DFT results

compound; symmetry; case; functional; remark; result; lab value
La2AuAgAl6; Cmm2; In substituting for Al (next to 1 Ag and 4 Al), 1 in 18; PET-OMAD-S (machine-learned potential); -; substitution energy 0.12 eV; -
CoFe; P-6m2; (11-20) surface, 8.7 Å film; r2SCAN; doubtful; spin polarisation near the Fermi level -44.81 %; -
MnFe6(100); C2/m; 8.9 Å film; PBE; -; "mean distance to the nearest neighbour 2.432 Å; distance between the film's outermost nuclei 8.041 Å; shortest distance between two atoms 2.388 Å"; -
MgPb4SnS6(110); P2/m; 3.6 Å film; PBEsol; doubtful: it includes the strain energy of another functional's geometry; surface energy 0.51 J/m²; -
Mo4S3Te4Se; Pm; -; GLLB-SC; -; hole mass (harmonic mean over directions) 1.677 m_e; -
Nb2Br3Cl5; P1; -; vdW-DF-cx; -; mean electron effective mass 1.71 electron masses; -
Ge5Si3; Cm; neutral Ge vacancy (site 2 of 5), 32-atom cell, Si-rich; PET-MAD-S 1.6 (machine-learned potential); -; formation energy 3.00 eV; -
rock-salt CaTe; Fm-3m; -; PBEsol; -; bulk modulus 41 GPa; bulk modulus = 41.8 GPa (high-pressure X-ray diffraction)
LuSc2N3; P-3m1; N-site C (next to 6 Sc), 8.33% C; PBEsol; -; "lattice constant a 3.229 Å; lattice constant c 7.902 Å; mean distance from the doped site to its 6 nearest neighbours 2.279 Å; change in volume per atom 0.962 %"; -
In2GaAlN4; Pm; -; PBE; -; "shear modulus (Hill average) 75.88 GPa; Young's modulus (Hill average) 194.7 GPa; energy of mixing from Ga3AlN4 and In3AlN4 in the Pm structure -1.138 meV/atom; Poisson's ratio (Hill average) 0.283; Vickers hardness (empirical estimate) 11.46 GPa; longitudinal speed of sound in a polycrystal 6.511 km/s"; -
SnGeSi8C10; C222; -; PBE; -; "density 3.985 g/cm³; mean distance to the nearest neighbour 1.919 Å; lattice constant a 4.470 Å; lattice constant b 22.36 Å; lattice constant c 4.470 Å; mean distance from Sn to its 4 nearest neighbours 2.115 Å"; -
rutile-type CaBr2(001); -; 8.8 Å film; r2SCAN; -; ionization potential 6.93 eV; -
TlAs; F-43m; (110) surface, 11.2 Å film; PBE; -; ionization potential 4.62 eV; -
HfZrO4(110); I41/a; 3.6 Å film; PBE; -; ionization potential 5.91 eV; -
MgLu2; R32; -; PET-MAD-S 1.6 (machine-learned potential); -; bulk modulus 44 GPa; -
BaHfO2(11-20); R3m; 3.7 Å film; PBE; -; work function 2.26 eV; -